Calculated properties

Q: What does PBEsol+DMFT at 600 K with a fixed double counting give for Fe7Ir (Im-3m)?
A: The magnetic ions' share of the states at the poorer edge of the gap by DMFT, taken as 0 if there is no gap or a wide band sets it is 0.00 % and the mean lasting moment of the Fe atoms by DMFT is 2.11 μB.

Task: estimate the r2SCAN result for Ge5Rh3Y2 (Ibam) (remark: the magnetic order is undecided).
Answer: net magnetic moment 0.01 μB per atom

Q: What does r2SCAN+rVV10 give for Li(NH3)BH4 (monoammine lithium borohydride) (P2_12_12_1)?
A: The volume is 8.7 Å³ per atom.

Task: estimate the r2SCAN result for Ga4O7Pb (Pmn2_1).
Answer: theoretical band gap 3.55 eV

Q: What does a test of r2SCAN's magnetic order (no splitting calculated) give for Fe2O5Sr3 (Immm) (remark: not an altermagnet)?
A: The mean altermagnetic splitting in HSE06 is 0.000 eV.

Task: estimate the r2SCAN result for Cs2PbO2 (P-1).
Answer: electronic permittivity by r2SCAN 3.74

Task: estimate the HSE06 result for Li2In(HPO4)(PO4) (P21).
Answer: theoretical least direct gap 6.17 eV

Q: What does r2SCAN give for Heusler MnPbRh2?
A: The volume is 16.1 Å³ per atom.
When it is measured, the volume is 15.41 Å³/atom (diffraction).

Q: What does r2SCAN give for Bi6O8S (R-3)?
A: The bulk modulus is 18 GPa.

Task: estimate the the Bethe-Salpeter equation (on r2SCAN's bands) result for B2Se7Tl2 (C2/c).
Answer: binding energy of the lowest singlet exciton by the Bethe-Salpeter equation 0.163 eV and separation of the lowest singlet from the first that isn't dark 0.000 meV

Task: estimate the r2SCAN result for GeHf2Mn3 (P6_3/mmc).
Answer: shear modulus 92 GPa and Young's modulus 210 GPa

Task: estimate the PBEsol+DMFT at 600 K with a fixed double counting result for MnSn (P6/mmm) (double counting: fixed, bands: pbesol, kelvin: 600).
Answer: magnetic ions' share of the states at the poorer edge of the gap by DMFT, taken as 0 if there is no gap or a wide band sets it 0.00 %